Calculated properties

With r2SCAN meta-GGA, we obtain for Ca substituting for Lu in scheelite-type LuVO4 (space group I41/a) (1 in 4) a calculated largest gap near E_F of 2.914 eV and a calculated HOMO-LUMO gap of 0.000 eV. When undoped LuVO4 (I41/amd) is measured, the band gap is 3.87 eV (luminescence excitation spectra).